Compound  Space group  Case  Functional  Remark  Result  expt.
L12 ThRh3  -  -  r2SCAN meta-GGA  without LO-TO splitting  highest zone-center phonon frequency 172 cm-1  -
Mg4ZnCdO6  Pm, no. 6  +0.5% biaxial strain in the (001) plane  MACE-MPA-0 (machine-learned potential)  -  volume 10.5 Å³/atom  -
LiHTaNbO6  R3, no. 146  -  PW91  -  volume 9.9 Å³/atom  -
Ga2AlAs3  I-4m2  +2% uniaxial strain along [110]  GFN1-xTB (tight binding)  -  volume 23.4 Å³/atom  -
zinc-blende CdS  F-43m  -  DFT (PBE)  without LO-TO splitting  highest zone-center phonon frequency 218 cm-1  CdS (F-43m): highest zone-centre phonon = 246 cm⁻¹ (film, 4.1 nm, 100 K, in situ resonant Raman)
cesium thallium trichloride  Fm-3m, no. 225  +2% uniaxial strain along [111]  HSE06@PBE  -  computed band gap 1.63 eV  unstrained CsTlCl3 (double perovskite): band gap = 2.5 eV (indirect)
Mg2CdO3  Immm, no. 71  -3% biaxial strain in the (001) plane  DFT (PBEsol)  -  longest distance from Cd to its first shell of neighbours 2.326 Å; strain normal to the (001) plane 2.175 %  -
MgSc  Pm-3m, no. 221  -  vdW-DF-cx  -  density of states within about 0.2 eV of the Fermi level 1.237 states/eV per atom; mean Fermi velocity 3.178 10⁵ m/s  -